Calculated properties

## InAu2ZnAl in P3m1
HSE06 hybrid DFT results
atomic volume: 19.3 Å³ per atom

## AgTlI2 in I4/mcm, at 1 GPa
PET-OMat-S (machine-learned potential) results
atomic volume: 33.7 Å³ per atom
measured: AgTlI2 (I4/mcm) at ambient pressure: volume 33.30 Å³/atom (diffraction)

## rhombohedral Sc2ZnGeO6 in R3
r2SCAN meta-GGA results
atomic volume: 10.8 Å³ per atom

## orthorhombic Sc3AlN4 in Cmmm, -1.5% isotropic strain within the (001) plane
r2SCAN meta-GGA results
atomic volume: 10.5 Å³ per atom

## RbLiHfF6 in P312
PET-MAD-S 1.6 (machine-learned potential) results
atomic volume: 17.0 Å³ per atom

## In2Ga3AlSb6 in P3m1
r2SCAN meta-GGA results
atomic volume: 31.0 Å³ per atom

## monoclinic Ag2P2O7 in C2/m
HISS results
atomic volume: 12.7 Å³ per atom

## tetragonal Sc2Pt4Cu2B in I4/mmm
HSE06 hybrid DFT results
atomic volume: 14.6 Å³ per atom

## MgZn2O3 in Imm2
AM05 results
atomic volume: 11.9 Å³ per atom

## orthorhombic Ga3PSb2 in Imm2
PET-OMat-S (machine-learned potential) results
atomic volume: 26.6 Å³ per atom

## monoclinic Sc5Pd in C2/m
HSE06 hybrid DFT results
atomic volume: 22.8 Å³ per atom

## orthorhombic SrCo2O3 in Cmmm
CHGNet 0.3.0 (machine-learned potential) results
remark: doubtful: it relaxed to a cell whose proportions differ from the given one's by over 8%
atomic volume: 13.8 Å³ per atom

## rhombohedral LuMgPO in R-3m
MACE-MPA-0 (machine-learned potential) results
atomic volume: 16.8 Å³ per atom

## ZnAl2Se4 in P-42m, +1.5% uniaxial strain along [110]
r2SCAN meta-GGA results
atomic volume: 24.1 Å³ per atom
measured: unstrained ZnAl2Se4 (I-4): volume 23.58 Å³/atom (diffraction)

## Ta2C in P-31m
TM results
atomic volume: 13.7 Å³ per atom
measured: Ta2C (P-3m1): volume 13.77 Å³/atom (293 K, diffraction)

## Mg2Ni in C2/m
DFT-LDA results
atomic volume: 15.7 Å³ per atom
measured: Mg2Ni (P6222): volume 17.25 Å³/atom (diffraction)

## BeZnPbTe3 in Cc
GGA-PBEsol results
atomic volume: 29.1 Å³ per atom

## infinite-layer SrCuO2, +1.2% uniaxial deformation along [110]
GGA-PBEsol results
atomic volume: 13.0 Å³ per atom

## 2H-BaNiO3, -1% uniaxial deformation along [0001]
SevenNet-0 (machine-learned potential) results
atomic volume: 13.6 Å³ per atom
measured: unstrained BaNiO3 (P63/mmc): volume 13.20 Å³/atom (diffraction)

## orthorhombic Bi2SiO5 in Cmc2_1
MACE-MPA-0 (machine-learned potential) results
atomic volume: 14.6 Å³ per atom

## trigonal LiFeF6 in P312
r2SCAN meta-GGA results
atomic volume: 10.9 Å³ per atom

## AgY2 in P4/mmm
GGA-PBEsol results
atomic volume: 25.8 Å³ per atom

## Sc2AgC in R-3m
GGA-PBEsol results
atomic volume: 16.6 Å³ per atom

## Sr4Te3 in R-3m, -1% uniaxial strain along [11-20]
r2SCAN meta-GGA results
atomic volume: 41.3 Å³ per atom